{"formula": "ZnScPO", "sg": "P4/nmm, No. 129", "xc": "PET-OMAD-S (machine-learned potential)", "average volume per atom [Å^3/atom]": 14}
{"formula": "GaAgMg2Te4", "sg": "I-42m, No. 121", "case": "uniaxially strained by +1.5% along [001]", "xc": "HISS", "average volume per atom [Å^3/atom]": 32}
{"formula": "SnGeSe4", "sg": "C2, No. 5", "case": "uniaxially strained by -1% along [100]", "xc": "r²SCAN", "average volume per atom [Å^3/atom]": 30}
{"formula": "Al2ZnCu4Zr", "sg": "P4/mmm, No. 123", "xc": "r2SCAN+SOC", "average volume per atom [Å^3/atom]": 14}
{"formula": "B5PAs3Sb", "sg": "R3m, No. 160", "xc": "r²SCAN", "average volume per atom [Å^3/atom]": 14}
{"formula": "AcNaSbH", "sg": "P-6m2, No. 187", "xc": "r²SCAN", "average volume per atom [Å^3/atom]": 24}
{"formula": "AgLu2C", "sg": "R-3m, No. 166", "xc": "r2SCAN+SOC", "average volume per atom [Å^3/atom]": 19}
{"formula": "V6AlSb", "sg": "Pm-3", "xc": "r²SCAN", "average volume per atom [Å^3/atom]": 14}
{"formula": "CsC", "sg": "Immm, No. 71", "xc": "BEEF-vdW", "average volume per atom [Å^3/atom]": 37}
{"formula": "SnGeSi6", "sg": "Pm, No. 6", "xc": "HSE", "average volume per atom [Å^3/atom]": 22}
{"formula": "L12 TaIr3", "sg": "Pm-3m", "case": "at 6 GPa", "lab value": "TaIr3 (Pm-3m) at ambient pressure: volume = 14.70 Å³/atom (diffraction)", "xc": "GGA-PBEsol", "average volume per atom [Å^3/atom]": 14}
{"formula": "VW", "sg": "Pm-3m", "xc": "HISS", "average volume per atom [Å^3/atom]": 14}
{"formula": "Al6Si5", "sg": "R-3c, No. 167", "case": "under biaxial strain of -1.6% in the (0001) plane", "xc": "HSE", "average volume per atom [Å^3/atom]": 19}
{"formula": "LaPtSn", "sg": "P-6m2", "case": "-2.4% biaxial strain in the (11-20) plane", "lab value": "unstrained LaPtSn (Pnma): volume = 23.63 Å³/atom (diffraction)", "xc": "GGA-PBEsol", "average volume per atom [Å^3/atom]": 23}
{"formula": "HfTiNb6", "sg": "Cmmm", "xc": "GGA-PBEsol", "average volume per atom [Å^3/atom]": 18}
{"formula": "Pt3Ti", "sg": "I4/mmm, No. 139", "lab value": "Pt3Ti (P-3m1): volume = 14.61 Å³/atom (diffraction)", "xc": "MACE-MPA-0 (machine-learned potential)", "average volume per atom [Å^3/atom]": 15}
{"formula": "L10 NiFe", "sg": "P4/mmm", "case": "+1.5% biaxial strain in the (110) plane", "lab value": "unstrained NiFe (P4/mmm): volume = 11.49 Å³/atom (diffraction)", "xc": "SevenNet-l3i5 (machine-learned potential)", "average volume per atom [Å^3/atom]": 11}
{"formula": "Sc4Sb3S", "sg": "Cmmm, No. 65", "xc": "DFT-LDA", "average volume per atom [Å^3/atom]": 22}
{"formula": "Al6Ni2PtCoRu2", "sg": "I4mm, No. 107", "xc": "SOGGA11", "average volume per atom [Å^3/atom]": 13}
{"formula": "PbSc3", "sg": "P63/mmc, No. 194", "xc": "r²SCAN", "average volume per atom [Å^3/atom]": 24}
{"formula": "PdZr2Sb3", "sg": "P-4m2, No. 115", "case": "under biaxial strain of +1.5% in the (001) plane", "xc": "r²SCAN", "average volume per atom [Å^3/atom]": 23}
{"formula": "Pb2GeO4", "sg": "P1, No. 1", "xc": "r2SCAN+rVV10", "average volume per atom [Å^3/atom]": 16}
{"formula": "ZrCu4S4", "sg": "I-42m, No. 121", "xc": "PET-OMAD-S+D3(BJ) (machine-learned potential)", "average volume per atom [Å^3/atom]": 17}
{"formula": "MnFe2Si", "sg": "Fm-3m", "case": "+0.75% uniaxial strain along [001]", "lab value": "unstrained MnFe2Si (Fm-3m): volume = 10.92 Å³/atom (diffraction)", "xc": "r²SCAN", "average volume per atom [Å^3/atom]": 11}
{"formula": "Ga2Sc4N", "sg": "I4/mmm, No. 139", "xc": "DFT-LDA", "average volume per atom [Å^3/atom]": 18}
{"formula": "Al2Pt2Ir", "sg": "P-3m1, No. 164", "xc": "GGA-PBEsol", "average volume per atom [Å^3/atom]": 15}
{"formula": "Ir5Re", "sg": "Cmmm, No. 65", "xc": "DFT-LDA", "average volume per atom [Å^3/atom]": 14}
{"formula": "WTi", "sg": "Cmmm, No. 65", "xc": "r²SCAN", "average volume per atom [Å^3/atom]": 16}
{"formula": "ZnMn2V", "sg": "P4/mmm, No. 123", "xc": "GGA-PBEsol", "remark": "doubtful", "average volume per atom [Å^3/atom]": 12}
{"formula": "SnSi4C", "sg": "Imm2", "xc": "PET-OMat-S (machine-learned potential)", "average volume per atom [Å^3/atom]": 19}
{"formula": "Al2Co3Mo3", "sg": "R32, No. 155", "case": "at 12 gigapascals", "xc": "EAM (force field)", "average volume per atom [Å^3/atom]": 14}
{"formula": "InCdCo4Ge4", "sg": "C2/m, No. 12", "xc": "PET-OMat-S (machine-learned potential)", "average volume per atom [Å^3/atom]": 15}